{"compound": "Cu2CdGeTe2Se2", "space_group": "C2", "system": "(100) surface", "method": "r2SCAN+rVV10", "ionization energy [eV]": 4.9}
{"compound": "wurtzite-derived ZnTiN₂ (110) surface", "method": "r2SCAN", "ionization energy [eV]": 4.9}
{"compound": "ZnNiGe2O6", "space_group": "C2/c", "system": "(010) surface", "method": "r2SCAN", "ionization energy [eV]": 6.6}
{"compound": "Cs4Ca3F10", "space_group": "I4/mmm", "system": "(001) surface", "method": "r2SCAN", "ionization energy [eV]": 6.4}
{"compound": "wurtzite ZnO (101̄0) surface", "method": "r2SCAN", "ionization energy [eV]": 5.9, "experiment": "ionisation energy = 7.82 eV ((10-10) face)"}
{"compound": "Li₄SrP₂ (0001) surface", "space_group": "R3̄m, #166", "method": "r2SCAN+rVV10", "ionization energy [eV]": 3.4}
{"compound": "La₃AgSiS₇ (101̄0) surface", "space_group": "P6₃, #173", "method": "r2SCAN+rVV10", "ionization energy [eV]": 5.6}
{"compound": "MgHg₃S₄ (100) surface", "space_group": "P4̄3m, #215", "method": "r2SCAN", "ionization energy [eV]": 6.0}
{"compound": "In₂O₃ (100) surface", "space_group": "Pbcn, #60", "method": "r2SCAN", "ionization energy [eV]": 6.0, "experiment": "In2O3 (Ia-3): ionisation energy = 8.15 eV"}
{"compound": "Ba₄SbCl₅ (011) surface", "space_group": "Immm, #71", "method": "r2SCAN", "ionization energy [eV]": 4.1}
{"compound": "LiCd2GaS4", "space_group": "I-42m", "system": "(102) surface", "method": "r2SCAN+rVV10", "ionization energy [eV]": 6.2}
{"compound": "Y₄In₂O (001) surface", "space_group": "I4/mmm, #139", "method": "r2SCAN+rVV10", "ionization energy [eV]": 3.3}
{"compound": "ScSbS₃ (001) surface", "space_group": "P2₁/m, #11", "method": "r2SCAN", "ionization energy [eV]": 5.8}
{"compound": "CaS₃ (101) surface", "space_group": "P4̄2₁m, #113", "method": "r2SCAN", "ionization energy [eV]": 5.0}
{"compound": "K₂ZnSe₂ (010) surface", "space_group": "Ibam, #72", "method": "r2SCAN+rVV10", "ionization energy [eV]": 4.0}
{"compound": "ZnInGeAs₃ (010) surface", "space_group": "Cm, #8", "method": "r2SCAN", "ionization energy [eV]": 5.1}
{"compound": "Cu₂CdGeSeS₃ (010) surface", "space_group": "Pmn2₁, #31", "method": "r2SCAN", "ionization energy [eV]": 5.2}
{"compound": "Cd2Sn2SbP3", "space_group": "C2", "system": "(001) surface", "method": "r2SCAN+rVV10", "ionization energy [eV]": 4.8}
{"compound": "Bi₂OS₂ (100) surface", "space_group": "C2/m, #12", "method": "r2SCAN+D4", "ionization energy [eV]": 5.4}
{"compound": "Ca₂TaMoO₆ (101̄) surface", "space_group": "P2₁/m, #11", "method": "r2SCAN+U+rVV10", "ionization energy [eV]": 3.2}
{"compound": "SD-Li₂PO₂N (100) surface", "method": "r2SCAN+rVV10", "ionization energy [eV]": 5.3}
{"compound": "beta-PrZnPO (0001) surface", "space_group": "R3̄m, #166", "method": "r2SCAN", "remark": "4f levels left out", "ionization energy [eV]": 4.8}
{"compound": "KHTeOF4", "space_group": "P21", "system": "(001) surface", "method": "r2SCAN+rVV10", "ionization energy [eV]": 7.7}
{"compound": "LaSb₃S₆ (001) surface", "space_group": "P2₁/m, #11", "method": "r2SCAN", "ionization energy [eV]": 6.2}